Calculated properties

TaW₄MoN₆ in P6̄m2, (112̄0) plane strained biaxially by -1.5% by DFT (PBEsol) -> V/N 9.9 Å³/atom
CaAuZn₂Ge in I4mm by DFT (PBEsol) -> V/N 18.9 Å³/atom
RuPtCuAl₆ in P4mm by DFT (PBEsol) -> V/N 16.7 Å³/atom
Sn₉Si₇ in P3m1, (0001) plane strained biaxially by +0.75% by DFT (PBEsol) -> V/N 28.0 Å³/atom
Co₂Cu₃ in R3̄m by DFT (PBEsol) -> V/N 10.9 Å³/atom
Ag₄Au₄Al in Cm, (001) plane strained biaxially by -1% by HSE06 hybrid DFT -> V/N 17.2 Å³/atom
Cs₅CuAs₂ in R3̄m by r2SCAN meta-GGA -> V/N 39.3 Å³/atom
Pt3Au8 in C2/m by SevenNet-0 (machine-learned potential) -> V/N 17.4 Å³/atom
NaMg₂InSe₄ in I4̄2m by r2SCAN meta-GGA -> V/N 28.2 Å³/atom
RuIrO4 in Pmn21, -1.2% biaxial strain in the (001) plane by DFT (PBEsol) -> V/N 10.4 Å³/atom
SrAu₃Sn in P4/nmm by DFT (PBEsol) -> V/N 23.5 Å³/atom
Ga₇N₅P₂ in I4̄m2, +2% uniaxial deformation along [001] by PET-OMAD-S (machine-learned potential) -> V/N 13.6 Å³/atom
Al9In3N2 in P-3m1 by PBEsol+SOC -> V/N 17.3 Å³/atom
Sr4Pb3O10 in I4/mmm by r2SCAN meta-GGA -> V/N 15.6 Å³/atom
Ca₂Ni₃CuSnSi in P3m1 by MACE-MPA-0 (machine-learned potential) -> V/N 19.0 Å³/atom
B2 NiMn in Pm-3m by MEAM (force field) -> V/N 11.7 Å³/atom; vs measured: volume 13.23 Å³/atom (diffraction)
C₆H₁₆CoN₁₀O₈ in P1̄, (001) plane strained biaxially by +1.2% by rVV10 -> V/N 8.7 Å³/atom; vs measured: unstrained C6H16CoN10O8 (P-1): volume 8.76 Å³/atom (193 K, diffraction)
ZrPt₈ in I4/mmm by GFN1-xTB (tight binding) -> V/N 18.0 Å³/atom
SbAl₄PAs₄ in R3m by MACE-MPA-0 (machine-learned potential) -> V/N 24.5 Å³/atom
C₁₄H₁₄N₄O₄ in P1̄, at p = 2 GPa by rVV10 -> V/N 8.4 Å³/atom; vs measured: C14H14N4O4 (P-1) at ambient pressure: volume 9.93 Å³/atom (298 K, diffraction)
Nb₃Au₄ in I4/mmm by r2SCAN meta-GGA -> V/N 17.6 Å³/atom
Tl₄Se₅Te in I4/m by r2SCAN meta-GGA -> V/N 28.1 Å³/atom
cubic rubidium hexaiodotellurate by SCAN -> V/N 44.6 Å³/atom
stannite Cu2ZnSiTe4 in I-42m, -3% biaxial strain in the (110) plane by DFT (PBEsol) -> V/N 25.1 Å³/atom
Mg3Y4Ag in P4/mmm by DFT (PBEsol) -> V/N 25.5 Å³/atom
Mg₂Hf₂Sc in I4/mmm by SevenNet-0 (machine-learned potential) -> V/N 22.7 Å³/atom
Ta₆ZrRu in I4/mmm by r2SCAN meta-GGA -> V/N 17.7 Å³/atom
BaSr2O3 in Immm, Immm order by r2SCAN meta-GGA -> V/N 18.5 Å³/atom
YTaN₂O in P4mm, at p = 10 GPa by HSE12s+SOC -> V/N 12.5 Å³/atom
CrB2 in R-3m, +1.2% biaxial strain in the (10-10) plane by r2SCAN meta-GGA -> V/N 7.9 Å³/atom; vs measured: unstrained CrB2 (P6/mmm): volume 7.82 Å³/atom (diffraction)
C₁₆H₂₀S₂ in P1̄, at p = 1 GPa by HSE06+D3(BJ) -> V/N 8.5 Å³/atom
Pb₂ZnS₂Se in Cmc2₁, (001) plane strained biaxially by -1% by PET-OMAD-S (machine-learned potential) -> V/N 27.5 Å³/atom